With PBEsol, we obtain for hcp Cd (space group P63/mmc) (at 1 GPa) a D(E) averaged from about 0.2 eV below to about 0.2 eV above EF of 0.273 states/eV per atom.

Calculations on B3 AlP (+1.6% isotropic strain within the (110) plane) with GW (G0W0 from LDA) yield a computed lowest direct bandgap of 3.617 eV. Measurements on unstrained AlP (F-43m) find a smallest direct gap of 3.62 eV (experimental value from Madelung's handbook).